Task: estimate the PBEsol result for Sn3Si3GeC3 in Cm.
Answer: DOS within ~0.4 eV of E$_F$ 0.189 states/eV per atom and Γ-point frequency of the computational cell's topmost phonon branch 754.6 cm⁻¹

Task: estimate the r2SCAN+rVV10 result for SnPbMg2SeTe3 in Pm.
Answer: directionally averaged hole effective mass (harmonic mean) 0.573 mₑ

Q: What does HSE06 give for trigonal NiPtPb$_2$ in P-3m1?
A: The incompressibility is 106 GPa.

Q: What does PBEsol give for hexagonal Sr$_2$NiCuAs$_2$ in P-6m2 (constrained to the Sr$_2$NiCuP$_2$ lattice)?
A: The DOS within ~0.2 eV of E$_F$ is 0.345 states/eV per atom, the direction-averaged Drude plasma frequency is 3.558 eV, the basal-plane Drude plasma energy ħω_p is 4.351 eV, the ⟨ρλ⟩ (orientational average) is 25.44 10⁻¹⁶ Ω m² and the resistivity–mean free path product in the basal plane is 17.26 10⁻¹⁶ Ω m².

Task: estimate the DD-r2SCANH result for trigonal Cs$_3$ClBr$_2$ in P-3m1.
Answer: calculated band gap 7.46 eV

Task: estimate the r2SCAN result for hexagonal BaLa in P-6m2 (constrained to the BaSr lattice).
Answer: ρλ product along [001] 16.39 10⁻¹⁶ Ω m²

Q: What does PBEsol give for hexagonal BaAs in P-6m2 (constrained to the BaSb lattice)?
A: The softest optical mode frequency at q = 0 (negative if unstable) is 52.20 cm⁻¹.

Q: What does mBEEF give for orthorhombic NbRuO$_4$ in Cmmm (remark: doubtful: the cells may be in different spin or electronic states, so their differences needn't come from the stated change)?
A: The ΔH$_f$ is -2.04 eV per atom.

Task: estimate the PET-OMAD-S (machine-learned potential) result for monoclinic lanthanum niobate (biaxially strained by +2.4% in the (001) plane).
Answer: E(ε) − E(0) 4.822 meV atom⁻¹ and average in-plane stress (tensile positive) 1.228 GPa

Task: estimate the LDA result for hexagonal LiBaAs in P-6m2.
Answer: V/N 25.5 Å^3/atom

Q: What does GW (G0W0 from r2SCAN) give for monoclinic ordered In$_{0.75}$Ga$_{0.25}$P$_{0.75}$As$_{0.25}$ in Cm (biaxially strained by +2.4% in the (001) plane)?
A: The calculated band gap is 0.85 eV.

Q: What does PET-OMat-S (machine-learned potential) give for orthorhombic osmium diboride (biaxially strained by -2% in the (001) plane)?
A: The V/N is 9.0 Å^3/atom.
When unstrained OsB2 (Pmmn) is measured, the volume is 9.14 Å³/atom (diffraction).

Q: What does MS-B86bl give for cubic Y$_6$Al$_2$N in Fm-3m?
A: The V/N is 24.9 Å^3/atom.

Q: What does r2SCAN give for rhombohedral CuAlSn$_2$O$_6$ in R3 (external pressure of 4 GPa)?
A: The softest optical mode frequency at q = 0 (negative if unstable) is 100.3 cm⁻¹.

Q: What does r2SCAN give for hexagonal KZnSb in P6$_3$/mmc?
A: The ΔH$_f$ is -0.52 eV per atom.

Q: What does r2SCAN give for tetragonal Nb$_2$CrZn in P4/mmm (constrained to the Nb$_2$MoZn lattice)?
A: The DOS within ~0.2 eV of E$_F$ is 0.565 states/eV per atom and the mean magnitude of the group velocity on the Fermi surface is 2.964 10⁵ m/s.

Q: What does PBEsol give for orthorhombic MnPtNi$_4$ in Cmmm?
A: The DOS within ~0.2 eV of E$_F$ is 1.038 states/eV per atom, the spin polarization near E$_F$ is -32.17 %, the Voigt–Reuss–Hill shear modulus is 105.2 GPa, the Hill-averaged Young's modulus is 271.9 GPa, the max. atomic spin moment m$_s$ is 3.270 μ_B and the Voigt-Reuss-Hill Poisson ratio ν$_{VRH}$ is 0.293.

Q: What does SG4 give for tetragonal HfPtO$_4$ in I4$_1$md?
A: The incompressibility is 239 GPa.

Task: estimate the HSE06+D3(BJ) result for monoclinic AgSe$_2$O$_5$ in C2/c.
Answer: calculated band gap 0.00 eV

Q: What does HISS give for BeSe in P4/nmm (+1% uniaxial strain along [100])?
A: The calculated minimum direct band gap is 3.892 eV.
Measurements on unstrained BeSe (zincblende, F-43m) find a smallest direct gap of 5.5 eV (direct gap at zone centre).

Task: estimate the MACE-MPA-0 (machine-learned potential) result for IrAl6Si2 in P-62m.
Answer: elastic constant C$_{44}$ 24.22 GPa, Voigt-Reuss-Hill Poisson ratio ν$_{VRH}$ 0.388, speed of sound (longitudinal, polycrystalline) 5.380 km/s, transverse elastic wave velocity in the polycrystal 2.304 km/s and Debye temperature derived from elastic moduli 306.9 K

Q: What does HSE06 give for tetragonal MgBeSi$_2$P$_4$ in I-4?
A: The calculated band gap is 1.99 eV.

Q: What does r2SCAN give for Ti2IrSi5 in C222?
A: The dimensionless electron–phonon coupling λ$_{el}$-ph is 0.944 and the electronic mean free path ℓ at 300 K is 2.471 nm.

Task: estimate the PET-MAD-S 1.6 (machine-learned potential) result for MgPbSeS in I41md (on the lattice of MgCdSeS) (remark: without LO-TO splitting).
Answer: ω$_{max}$(Γ) 323 cm⁻¹

Q: What does r2SCAN give for CdZnSSe in Pmm2 (+2.4% biaxial strain in the (001) plane, other dimensions held)?
A: The E(ε) − E(0) is 10.23 meV atom⁻¹ and the average in-plane stress (tensile positive) is 2.897 GPa.

Q: What does HSE06 give for LaGaIn2O6 in R-3?
A: The calculated band gap is 4.14 eV.

Q: What does PBEsol+DMFT give for pseudobrookite-type magnesium dititanate?
A: The largest long-lived d-shell local moment in the paramagnetic state is 0.045 μ_B and the maximum short-time (τ = 0) d-shell moment is 1.166 μ_B.

Task: estimate the r2SCAN result for rhombohedral Ga$_3$B$_2$As$_5$ in R3m.
Answer: V/N 19.0 Å^3/atom

Task: estimate the HSE06 result for tetragonal MoNiSi$_2$ in P4/nmm (remark: without LO-TO splitting).
Answer: ω$_{max}$(Γ) 468 cm⁻¹

Q: What does SevenNet-l3i5 (machine-learned potential) give for Pb2AlTaO6 in Fm-3m?
A: The ΔH$_f$ is -2.21 eV per atom.

Q: What does HSE06 give for RbTl2NbSe4 in I-42m (remark: without LO-TO splitting)?
A: The ω$_{max}$(Γ) is 317 cm⁻¹.

Q: What does LDA give for tetragonal MgSc$_2$Sn in P4/mmm?
A: The ΔH$_f$ is -0.48 eV per atom.